Experiment gives GaTe (C2/m) an ionisation energy of 4.95 eV. With HSE06@PBE, we obtain for a 2D sheet of GaTe (R3m, no. 160) (3 layers) (remark: doubtful) a VBM depth below vacuum of 5.0 eV.
Calculations on the (11-20) surface of BiCu (P63/mmc) (11.1 Å film) with PBE yield a density of states within about 0.2 eV of the Fermi energy of 0.508 states/eV per atom.
Calculations on ZrSnS₂Se₂ (P2/m, no. 10) with LDA yield an arithmetic mean of the Voigt and Reuss shear moduli of 20.74 GPa, a Hill-averaged Young's modulus of 53.23 GPa and a VRH Poisson's ratio of 0.283.
With LDA, we obtain for the neutral Sr vacancy (VSr) in SrMg₂ (P6₃/mmc, no. 194) (36-atom cell, Mg-rich) a defect formation enthalpy ΔH_f of 1.2 eV.
Calculations on the (100) face of Ga₃P₂As (I4̄m2, no. 119) (5.8 Å film) with HSE06@PBE yield a calculated electronic band gap of 0.9 eV.
Calculations on Cd₂SiGeAs₄ (I4̄, no. 82) with PBEsol yield a volume of 24 Å^3/atom.
Calculations on the neutral Si vacancy (VSi) (site 2 of 2) in LaSi₂NbO₈ (I4̄m2, no. 119) (36-atom cell, from the pure elements) with r2SCAN (remark: doubtful: it includes the strain energy of another functional's geometry) yield a defect formation enthalpy ΔH_f of 9.8 eV.
With PBE+D4, we obtain for Mg2CdZn3O6 (C2) an effective mass of electrons of 0.20 mₑ.
With MACE-MPA-0 (machine-learned potential), we obtain for a neutral Se vacancy (site 5 of 5) in Cd6SSe5 (Cm) (24-atom cell, from the pure elements) a defect formation enthalpy ΔH_f of 2.6 eV.
With PBEsol, we obtain for the (010) face of Cs₄PdNiSb₄ (C2/m, no. 12) (7.6 Å film) an average nearest-neighbor distance of 2.934 Å, a slab thickness between the outermost nuclei of 5.444 Å and a minimum nearest-neighbour distance of 2.497 Å.
In experiments on bulk GaN (zincblende, F-43m), the band gap is 3.3 eV (0 K, direct). Calculations on the (110) face of zinc-blende GaN (11.1 Å film) with PBE yield a calculated direct gap E_g,dir of 1.674 eV.
With HSEsol, we obtain for the (112̄0) face of InGaAlAs₃ (P3m1, no. 156) (6.2 Å film) a calculated electronic band gap of 0.9 eV.
With PBE, we obtain for the (110) face of FeCoB (Fmmm, no. 69) (7.1 Å film) (remark: doubtful: it includes the strain energy of another functional's geometry) a γ_surf of 2.7 J/m^2.
Calculations on a 2D sheet of GeBi₂Te₄ (R3̄m, no. 166) (2 layers) with rev-vdW-DF2 yield an E_vac − E_CBM of 4.4 eV.
With LDA, we obtain for substitutional Nb on the Ti site (NbTi) in TiN (1 in 16) (remark: doubtful: it includes the strain energy of another functional's geometry) a ΔE_sub of 1.6 eV.
With PET-OMat-S (machine-learned potential), we obtain for a neutral Cu-on-Al antisite in Hf2CuAl3 (R-3m) (24-atom cell, from the pure elements) a defect formation enthalpy ΔH_f of 0.5 eV.
Calculations on a (101)-oriented film of GeO₂ (about 7 Å thick, with Se for the outermost O) with PBEsol yield an average nearest-neighbor distance of 1.976 Å, a geometric thickness (center to center of the outermost atoms) of 7.866 Å and a distance from a substituted site to the nearest host atom in the film of 2.349 Å.
Calculations on the (112̄0) face of SrGeTeS₆ (P312, no. 149) (12.7 Å film) with PBEsol (remark: doubtful: it includes the strain energy of another functional's geometry) yield a γ_surf of -0.4 J/m^2.
With PET-OMat-S (machine-learned potential), we obtain for Au₃Y₃Se₅S (R3, no. 146) a transverse sound velocity v_t of the polycrystalline aggregate of 1.311 km/s and a Debye characteristic temperature from elastic data of 145.6 K.
Experimentally, NiTe (P63/mmc) has a volume of 18.15 Å³/atom (diffraction). Calculations on NiAs-type NiTe (P63/mmc) with PBEsol yield a volume of 18 Å^3/atom.
When Al2O3 (phase not stated) is measured, the mean surface energy is 0.905 J/m² (polycrystal). With PET-OMAD-S (machine-learned potential), we obtain for the (001) surface of θ-Al2O3 (C2/m) (10.9 Å film) a γ_surf of 1.7 J/m^2.
With RPBE, we obtain for RhPb₂ (I4/mcm, no. 140) a density of states within about 0.2 eV of the Fermi energy of 0.537 states/eV per atom.
Calculations on RuIrO₄ (Cmmm, no. 65) with PBEsol yield a density of states within about 0.2 eV of the Fermi energy of 0.465 states/eV per atom, an arithmetic mean of the Voigt and Reuss shear moduli of 102.3 GPa, a Hill-averaged Young's modulus of 275.0 GPa, a VRH Poisson's ratio of 0.344, a polycrystalline longitudinal elastic wave velocity v_l of 6.740 km/s and a transverse sound velocity v_t of the polycrystalline aggregate of 3.288 km/s.
With LDA, we obtain for the (010) face of MgAl₄ (P1̄, no. 2) (18.8 Å film) (remark: doubtful: it includes the strain energy of another functional's geometry) a γ_surf of 1.1 J/m^2.